Mg2Pt5Cu (space group I4/mmm) by rMS-RPBEl (remark: doubtful: it includes the strain energy of another functional's geometry) => formation enthalpy -0.57 eV per atom
Sc3Y2N5 (space group I4/mmm) by HSE06 => calculated lowest direct bandgap 1.070 eV
K2Li4LaAcAs4 (space group C2/m), under biaxial strain of -0.5% in the (001) plane by PBEsol (remark: without LO-TO splitting) => top zone-centre optical mode 389 1/cm
ordered Mg0.5Cd0.5S (space group Pmmn) by PET-OMat-S (machine-learned potential) => cell volume per atom 19.4 Å^3/atom
Sc3Al2GaN6 (space group P3m1) by TM => calculated VBM–CBM gap 2.65 eV
CrRh (space group P4/mmm) by HSE12 (remark: without LO-TO splitting) => top zone-centre optical mode 225 1/cm
Ba4BiAs3O10 (space group P1) by PBEsol (remark: doubtful) => a-axis lattice constant 6.001 Å
CaTa2O6 (space group P4/mmm) by PBEsol => elastic stiffness coefficient c33 472.0 GPa, elastic stiffness coefficient c44 53.56 GPa, Poisson's ratio from the Hill-averaged bulk and shear moduli 0.303, polycrystalline longitudinal elastic wave velocity vl 7.051 km/s, transverse wave speed cT in a polycrystalline solid 3.745 km/s, Debye temperature derived from elastic moduli 524.3 K
YNi2SiAs (space group Fmm2) by rMS-RPBEl => cell volume per atom 15.3 Å^3/atom
Fr2Tl2I3Br (space group Pm) by PBEsol => mean bond length at the Tl site for 6-fold coordination 3.462 Å
kagome-staircase Ni3V2O8 by DD-r²SCANH => calculated VBM–CBM gap 3.46 eV [measured: band gap 2.29 eV (Kagome staircase, single crystal, 300 K, optical absorption)]
Y2Zr2Ag (space group I4/mmm) by HSE06 => calculated VBM–CBM gap 0.00 eV
MgPb3S2Se2 (space group R3m) by MACE-MPA-0 (machine-learned potential) => cell volume per atom 26.3 Å^3/atom
SrEuPt2Ge6 (space group Amm2) by PET-OMat-S (machine-learned potential) => lowest zone-centre optic mode frequency (negative when imaginary) 63.20 1/cm
CoNiCu4 (space group P4/mmm) by r²SCAN+rVV10 => cell volume per atom 11.0 Å^3/atom
GaPS2Se2 (space group P1) by r²SCAN+D3(BJ)-ATM => average high-frequency dielectric constant 5.771, zero-frequency electronic refractive index (directional average) 2.402
ordered InSb0.75P0.25 (space group Cm) by PET-MAD-S 1.6 (machine-learned potential) => B0 47 GPa
Sr2CN2F2 (space group P-3m1), uniaxial strain ε = -0.5% along [1-100] by r²SCAN => cell volume per atom 16.8 Å^3/atom
YBrCl2 (space group P1) by HSE06+D3 => crystallographic density Dx 2.993 g/cm^3, mean NN distance 2.676 Å, a-axis lattice constant 6.751 Å, unit cell dimension b 6.927 Å, c-axis lattice parameter 6.950 Å, average nearest-neighbor distance at the 6-coordinate Y site 2.691 Å
ordered In0.25Al0.75N (space group P3m1), at 4 gigapascals by r²SCAN => cell volume per atom 11.4 Å^3/atom
Ag2HgSiSe3Te (space group Cm) by LDA => D(E) averaged from about 0.2 eV below to about 0.2 eV above EF 0.059 states/eV per atom
CuFeSe2 (space group P-4m2) by PBEsol+DMFT (remark: not the ground state) => calculated VBM–CBM gap 0.00 eV
MgGeZn2SO3 (space group Pmm2) by TASK (remark: doubtful) => mh* (harmonic average over directions) 3.520 m0
L12 MnPt3 (space group Pm-3m), under biaxial strain of +1.6% in the (110) plane by PBEsol (remark: without LO-TO splitting) => top zone-centre optical mode 209 1/cm